DFT results

At the HSEsol level, MoMn2Al5 (I4/mmm, no. 139) (-4.5% uniaxial deformation along [100]) shows a mean atomic volume of 14 A^3/atom.

According to r2SCAN, PtPd2Au (P4/mmm) (+1% biaxial strain in the (001) plane) has a N(E) within ~0.2 eV of EF of 1.414 states/eV per atom, a mean carrier speed at the Fermi energy of 2.724 10⁵ m/s and a ⟨σ∥⟩ (tension positive) of 1.229 GPa.

At the HSE06 level, zircon (ZrSiO4) ((110) in-plane biaxial strain of +2%) shows a mean atomic volume of 11 A^3/atom. Experimentally, unstrained ZrSiO4 (I41/amd) has a volume of 10.94 Å³/atom (diffraction).

According to LDA, NiAs-type IrSn (P63/mmc, no. 194) ((11-20) in-plane biaxial strain of -0.75%) has a mean atomic volume of 19 A^3/atom. Experimentally, unstrained IrSn (P63/mmc) has a volume of 19.05 Å³/atom (diffraction).

According to OFR2, FeCo2Si (P4/mmm, no. 123) (in the FeCo2Ga lattice) has a N(E) within ~0.2 eV of EF of 0.461 states/eV per atom, a mean carrier speed at the Fermi energy of 3.783 10⁵ m/s, a spin polarization around the Fermi energy of -15.36 % and a largest on-site spin moment of 2.828 μ_B. Experiment gives unstrained FeCo2Si (L2_1 full Heusler, Fm-3m) an ordered moment of 2.6 μB (for Fe, 300 K, XMCD at L2).

According to HSE06, ordered Ta0.5Nb0.5Pd3 (P-6m2, no. 187) ((11-20) in-plane biaxial strain of -2%) has a calculated band-gap energy of 0.0 eV.

At the r2SCAN level, Zr3NbAl2C2 (P3m1) shows a N(E) within ~0.4 eV of EF of 0.353 states/eV per atom.

According to r2SCAN+D3(BJ), C22H12Se2 (P1) (remark: doubtful: the cell isn't fully relaxed) has a mean atomic volume of 11 A^3/atom.

At the OFR2 level, Cu3BiSe4 (C2/m, no. 12) shows a calculated band-gap energy of 0.0 eV.

At the SOGGA11 level, Hf2GaC (R3m) shows a mean atomic volume of 17 A^3/atom.

At the r2SCAN level, Sb2CrO2S3 (I4/mmm, no. 139) (AFM, alternating (001) planes) shows a N(E) within ~0.4 eV of EF of 0.386 states/eV per atom and a largest on-site spin moment of 3.031 μ_B.

At the rSCAN level, IrCoAl2 (P4/mmm) shows a calculated band-gap energy of 0.0 eV.